magnesium germanium diphosphide [Amm2] by PET-OMat-S (machine-learned potential) -> energy relative to the I-42d order 107.4 meV/atom
2H-strontium nickelate, +2.4% biaxial strain in the (11-20) plane by AM05 (remark: doubtful) -> electron effective mass 1.30 m_e
C9Fe3O9Te2 [P-1], at 1 GPa by r²SCAN+rVV10+SOC (remark: doubtful) -> hole mass (harmonic mean over directions) 5.983 m_e
Co-Pt-Cu-Al compound CoPtCuAl6 [P4mm] by DFT-PBEsol -> density of states within about 0.2 eV of the Fermi level 0.479 states/eV per atom
TiFePd2 [I4/mmm] by EAM (force field) -> volume 15 Å³/atom
Au-Ni compound Au7Ni2 [P-31m], -1.5% uniaxial strain along [1-100] by OFR2 -> calculated band gap 0.0 eV
Ti2Cu3 [Cmcm], +4.5% shear strain between [001] and [100] by DFT-r2SCAN -> mean distance to the nearest neighbour 2.552 Å, shortest distance from Cu to its first shell of neighbours 2.495 Å, longest distance from Cu to its first shell of neighbours 2.835 Å
Cd3Hg3SSe5 [P3m1] by DFT-r2SCAN -> density 6.580 g/cm³, mean distance to the nearest neighbour 2.641 Å, lattice constant a 4.331 Å, lattice constant c 21.22 Å, mean distance from the Hg site to its 4 nearest neighbours 2.649 Å
Pd8Sn3Pb [Pm] by DFT-r2SCAN -> lattice constant a 5.749 Å, lattice constant b 4.348 Å, lattice constant c 8.257 Å, density 11.38 g/cm³, mean distance to the nearest neighbour 2.705 Å, β of the conventional cell 90.47 °
Al4Ga2AsSb5 [Pmm2] by optB88-vdW (remark: doubtful: it includes the strain energy of another functional's geometry) -> formation energy -0.3 eV/atom
beryllium zinc sulfide Be2Zn3S5 [R3m], -1.2% uniaxial strain along [0001] by DFT-r2SCAN -> calculated smallest direct gap 3.486 eV
hafnium zirconium titanium oxide Hf2ZrTiO8 [P-42m] by MACE-MPA-0 (machine-learned potential) -> volume 11 Å³/atom
Co2LiIO6 [R3], +0.75% biaxial strain in the (10-10) plane by BEEF-vdW -> calculated band gap 0.3 eV
silver iron disulfide [I-4] by DFT-HSE06 -> calculated smallest direct gap 2.090 eV, largest spin moment on one atom 3.750 μB
HgBeGe2P4 [Ama2] by B3LYP (remark: doubtful: it includes the strain energy of another functional's geometry) -> energy relative to the I-4 order 28.36 meV/atom
C3H20N4S10 [Fmm2] by rVV10 -> formation energy -0.2 eV/atom
famatinite-type Cu3AsSe4, +0.5% biaxial strain in the (110) plane by DFT-PBEsol -> density of states within about 0.2 eV of the Fermi level 0.341 states/eV per atom, energy relative to the unstrained cell 0.203 meV/atom, mean in-plane stress, positive in tension 0.521 GPa
Au-Rh compound AuRh7 [Fm-3m] by PET-MAD-S 1.6 (machine-learned potential) -> volume 14 Å³/atom
CO2 [Pbcn] by PET-OMAD-S+D3(BJ) (machine-learned potential) -> volume 15 Å³/atom [expt.: CO2 (Pa-3): volume = 14.82 Å³/atom (150 K, diffraction)]
Ir-In compound Ir2In5 [C2/c] by DFT-HSE06 -> calculated band gap 0.0 eV
Y2Ni3AlGe4 [P-4m2] by DFT-PBEsol -> bulk modulus 124 GPa
cadmium zinc sulfide Cd2ZnS3 [Cc] by DFT-r2SCAN -> volume 23 Å³/atom
Zr-Cu-Cd compound ZrCu4Cd [F-43m], on the lattice of ZrCu4Zn by PET-OMat-S (machine-learned potential) -> bulk modulus 155 GPa
Co2Pt2Ni [Imm2] by DFT-r2SCAN -> magnetic moment 1.1 μB/atom
hexagonal-diamond germanium by DFT-HSE06 -> calculated smallest direct gap 0.314 eV
BaNi4InO7 [F-43m], spins tetrahedral by DFT (LDA) (remark: doubtful) -> energy relative to the parallel start 39.01 meV per Ni atom
potassium strontium oxide K2SrO2 [P-3m1] by DFT-PBEsol -> bulk modulus 10 GPa
sodium lanthanum titanate [P4/mmm], -0.8% uniaxial strain along [110] by AM05 -> calculated band gap 1.9 eV
FeGa2Ag3SeS5 [P1] by DFT-r2SCAN -> volume 22 Å³/atom
Al7NSb6 [I-4m2] by MACE-MPA-0 (machine-learned potential) -> formation energy -0.1 eV/atom
Al2CoIr2HfTi2 [P-4m2] by DFT-r2SCAN -> density of states within about 0.2 eV of the Fermi level 0.568 states/eV per atom, shear modulus (Hill average) 76.10 GPa, Young's modulus (Hill average) 201.4 GPa, elastic constant C11 285.4 GPa, elastic constant C12 137.6 GPa, elastic constant C13 165.5 GPa
AuCuGaAl [F-43m] by SCAN -> density of states within about 0.2 eV of the Fermi level 0.362 states/eV per atom, mean Fermi velocity 8.699 10⁵ m/s